Calculated properties

Compound & Space group & System & Theory & Remark & Result & observed \\
\hline
zirconium oxide (Zr3O) & No. 182 & - & PBEsol & - & average volume per atom 17.4 Å³/atom & Zr3O (R-3c): volume 17.83 Å³/atom (diffraction) \\
HfZrC2 & P4/mmm & neutral Zr-on-Hf antisite, 32-atom cell & revPBE & - & D(E) averaged from about 0.4 eV below to about 0.4 eV above EF 0.148 states/eV per atom & - \\
perovskite Ti3AlC & - & neutral Al vacancy (V_Al), 35-atom cell, from the pure elements & r2SCAN & doubtful: it includes the strain energy of another functional's geometry & E_f 3.89 eV & - \\
Sc3BiS2Se2Te2 & - & isolated sheet & PBEsol & - & average electron effective mass 0.46 mₑ & - \\
MnCoFe3Ni3 intermetallic & No. 115 & - & PBE & - & average volume per atom 11.5 Å³/atom & - \\
NaScPd2 intermetallic & No. 123 & - & PBE & - & elastic Debye temperature θD 236.6 K & - \\
scandium indium aluminum nitride (ScIn3Al2N6) & No. 156 & neutral N vacancy (V_N) (next to 1 In and 3 Sc), 36-atom cell, from the pure elements & MACE-MPA-0 (machine-learned potential) & - & E_f 3.08 eV & - \\
hexagonal Na3Bi & No. 194 & (0001) surface plane, 5.6 Å film & PET-MAD-S 1.6 (machine-learned potential) & - & surface formation energy 0.34 J/m² & - \\
molybdenum tungsten telluride (MoWTe4) & No. 12 & isolated sheet, 4 layers & PBE0@PBE & - & EA 3.25 eV & - \\
Ba2SrCaTi4O12 & No. 139 & - & PBE & doubtful: it includes the strain energy of another functional's geometry & E_mix (ref. BaSrTi2O6 and BaCaTi2O6, both P4/mmm) 0.139 meV/atom & - \\
calcium beryllium germanide (CaBe2Ge2) & No. 129 & (100) surface plane, 8.1 Å film & PW91 & doubtful: it includes the strain energy of another functional's geometry & surface formation energy 0.87 J/m² & - \\
indium gallium aluminum antimonide (InGaAlSb3) & No. 156 & neutral Sb vacancy (V_Sb) (next to 3 Ga and 1 In), 24-atom cell & r2SCAN & - & average outward displacement of the defect's nearest neighbors -0.281 Å; largest displacement of a host atom 1.186 Å & - \\